K2Na3AuO4 [C2/m, monoclinic], neutral native K interstitial, 30-atom supercell
functional: r2SCAN
calculated widest band gap in the vicinity of the Fermi level: 1.502 eV
calculated energy gap between occupied and unoccupied states: 0.511 eV

AsOF [P21/c], P substituting for O, 12.5% P
functional: rVV10
calculated widest band gap in the vicinity of the Fermi level: 1.502 eV
calculated energy gap between occupied and unoccupied states: 0.891 eV

Rb2PdF3Cl [Amm2, orthorhombic], neutral Cl-site vacancy, 28-atom supercell
functional: r2SCAN
calculated widest band gap in the vicinity of the Fermi level: 1.442 eV
calculated energy gap between occupied and unoccupied states: 1.262 eV

dipotassium hexafluorozirconate [C2/c, monoclinic], O substituting for F (5-fold site), sublattice concentration 1/24
functional: HSE06
calculated widest band gap in the vicinity of the Fermi level: 3.950 eV
calculated energy gap between occupied and unoccupied states: 3.950 eV
net spin magnetisation per cell: 1 Bohr magnetons
largest on-site spin moment: 0.859 Bohr magnetons

SnGeO4 [Cmmm, orthorhombic], Se substituting for O (next to 2 Ge and 1 Sn), sublattice concentration 1/16
functional: r2SCAN
calculated widest band gap in the vicinity of the Fermi level: 0.565 eV
calculated energy gap between occupied and unoccupied states: 0.565 eV

orpiment (arsenious sulfide), Sb substituting for S (site 1 of 3), sublattice concentration 1/24
functional: HSE06+D3(BJ)
remark: doubtful
calculated widest band gap in the vicinity of the Fermi level: 1.095 eV
lab value: undoped As2S3 (monoclinic, P21/c): band gap 2.5 eV

NaLuRuH6 [F-43m, cubic], neutral Lu-site vacancy, 36-atom supercell
functional: r2SCAN+SOC
calculated widest band gap in the vicinity of the Fermi level: 1.448 eV
calculated energy gap between occupied and unoccupied states: 0.400 eV

orthorhombic dibarium silicate [Pnma, orthorhombic], Nb substituting for Si, sublattice concentration 1/4
functional: HSE06
calculated widest band gap in the vicinity of the Fermi level: 3.324 eV
calculated energy gap between occupied and unoccupied states: 1.757 eV
net spin magnetisation per cell: 1 Bohr magnetons
largest on-site spin moment: 0.463 Bohr magnetons

CuB2SnO6 [P-1], neutral O vacancy (site 2 of 3), 30-atom cell
functional: vdW-DF-cx
calculated widest band gap in the vicinity of the Fermi level: 0.725 eV
calculated energy gap between occupied and unoccupied states: 0.000 eV

kesterite copper zinc tin sulphide, Ge substituting for Zn, sublattice concentration 1/4
functional: HISS
calculated widest band gap in the vicinity of the Fermi level: 1.374 eV
calculated energy gap between occupied and unoccupied states: 1.374 eV

chromium antimony trisulfide [Pnma, orthorhombic], Br substituting for S (next to 2 Cr and 1 Sb), sublattice concentration 1/24
functional: r2SCAN+rVV10
remark: doubtful: the moment doesn't fit the electron count, so bands are partly filled on this k-mesh
calculated widest band gap in the vicinity of the Fermi level: 0.869 eV
calculated energy gap between occupied and unoccupied states: 0.000 eV
lab value: undoped CrSbS3 (Pnma): band gap 0.9 eV (resistivity against temperature)

Ga6AlPAs6 [R3m, rhombohedral], neutral Ga-site vacancy (site 3 of 6), 42-atom supercell
functional: HSE06
calculated widest band gap in the vicinity of the Fermi level: 0.642 eV
calculated energy gap between occupied and unoccupied states: 0.000 eV

NiAs-type MgTe [P63/mmc], Ge substituting for Te, 2.78% Ge
functional: HSE06
remark: doubtful: the cells may be in different spin or electronic states, so their differences needn't come from the stated change
calculated widest band gap in the vicinity of the Fermi level: 0.437 eV
calculated energy gap between occupied and unoccupied states: 0.437 eV
lab value: undoped MgTe (phase not stated): band gap 3.49 eV

CaCrF5 [C2/c, monoclinic], Y substituting for Ca, sublattice concentration 1/4
functional: HSE06
calculated widest band gap in the vicinity of the Fermi level: 2.925 eV
calculated energy gap between occupied and unoccupied states: 0.324 eV
net spin magnetisation per cell: 13 Bohr magnetons
largest on-site spin moment: 3.254 Bohr magnetons

chalcopyrite ZnSiP2 [I-42d], Rh substituting for Si, 1 in 8
functional: PBE0
calculated widest band gap in the vicinity of the Fermi level: 0.490 eV
calculated energy gap between occupied and unoccupied states: 0.000 eV
net spin magnetisation per cell: 1 Bohr magnetons
largest on-site spin moment: 0.421 Bohr magnetons
lab value: undoped ZnSiP2 (chalcopyrite, I-42d): band gap 2.07 eV

caesium lead triiodide [Cmcm, orthorhombic], neutral Cs-site vacancy, 30-atom supercell
functional: HSE06
remark: doubtful: a missing or small moment may come from starting with too little spin, or none
calculated widest band gap in the vicinity of the Fermi level: 2.906 eV
calculated energy gap between occupied and unoccupied states: 0.000 eV

K4H3Cl [Cmmm, orthorhombic]
functional: GW (G₀W₀@r2SCAN)
calculated widest band gap in the vicinity of the Fermi level: 6.451 eV
calculated energy gap between occupied and unoccupied states: 6.451 eV

β-gallium monoselenide [P63/mmc, hexagonal], Pt substituting for Se, sublattice concentration 1/16
functional: LDA
calculated widest band gap in the vicinity of the Fermi level: 0.717 eV
calculated energy gap between occupied and unoccupied states: 0.717 eV
lab value: undoped GaSe (P63/mmc): band gap 2.0 eV

Cr2CoGaO6 [R3, rhombohedral], Cd substituting for Co, sublattice concentration 1/4
functional: HSE06
remark: doubtful
calculated widest band gap in the vicinity of the Fermi level: 1.215 eV

Cd3Zn4S4Se3 [R3m, rhombohedral]
functional: LC-ωPBE
calculated widest band gap in the vicinity of the Fermi level: 6.755 eV
calculated energy gap between occupied and unoccupied states: 6.755 eV

Si2C3 [Cm, monoclinic], Ge substituting for C (site 6 of 6), sublattice concentration 1/30
functional: optB88-vdW
calculated widest band gap in the vicinity of the Fermi level: 0.870 eV
calculated energy gap between occupied and unoccupied states: 0.870 eV

CsRb3Cd2Sn2 [Pm, monoclinic], neutral Rb-site vacancy (site 1 of 3), 32-atom supercell
functional: HSE06
remark: doubtful: the k-mesh, or the interpolation on it, may be too coarse
calculated widest band gap in the vicinity of the Fermi level: 0.320 eV

HSbS2 [P-1, triclinic], neutral S-site vacancy (next to 1 Sb), 32-atom supercell
functional: HSE06+D3(BJ)
calculated widest band gap in the vicinity of the Fermi level: 1.805 eV
calculated energy gap between occupied and unoccupied states: 1.805 eV

CaCu2O4 [Pmna], Hg substituting for Cu, 1 in 8
functional: r2SCAN
remark: doubtful
calculated widest band gap in the vicinity of the Fermi level: 0.545 eV

SO3 [P21/c], Br substituting for O (site 1 of 3), 1 in 24
functional: GW (G₀W₀@r2SCAN)
remark: doubtful
calculated widest band gap in the vicinity of the Fermi level: 3.978 eV

NaCaCoH6 [F-43m, cubic], neutral Na-site vacancy, 36-atom supercell
functional: LDA
calculated widest band gap in the vicinity of the Fermi level: 1.868 eV
calculated energy gap between occupied and unoccupied states: 0.000 eV

ThOHCl [R-3m, rhombohedral], neutral Cl-site vacancy, 32-atom supercell
functional: r2SCAN+D3(BJ)
calculated widest band gap in the vicinity of the Fermi level: 3.316 eV
calculated energy gap between occupied and unoccupied states: 0.580 eV

Sn5S6Se4 [Cm, monoclinic], P substituting for Se (site 3 of 4), sublattice concentration 1/8
functional: DD-r2SCANH
remark: doubtful
calculated widest band gap in the vicinity of the Fermi level: 0.641 eV
net spin magnetisation per cell: 0.500 Bohr magnetons
largest on-site spin moment: 0.233 Bohr magnetons
lab value: undoped SnS1.2Se0.8 (alloy, P-3m1): optical gap 1.71 eV (300 K, piezoreflectance)

Cs2K2OsO4 [C2/m]
functional: M08-SO
remark: doubtful
calculated widest band gap in the vicinity of the Fermi level: 4.286 eV

Mg2Si2PAs3 [C2], In substituting for Mg, 1 in 8
functional: HSE06
calculated widest band gap in the vicinity of the Fermi level: 1.572 eV
calculated energy gap between occupied and unoccupied states: 0.000 eV

wurtz-stannite AgCd2GaS4, O substituting for S (site 3 of 3), sublattice concentration 1/16
functional: HSE06
calculated widest band gap in the vicinity of the Fermi level: 2.135 eV
calculated energy gap between occupied and unoccupied states: 2.135 eV
lab value: undoped AgCd2GaS4 (orthorhombic, Pmn21): optical gap 2.15 eV (300 K)

CdBi2PbO6 [R3, rhombohedral]
functional: HISS
calculated widest band gap in the vicinity of the Fermi level: 3.548 eV
calculated energy gap between occupied and unoccupied states: 3.548 eV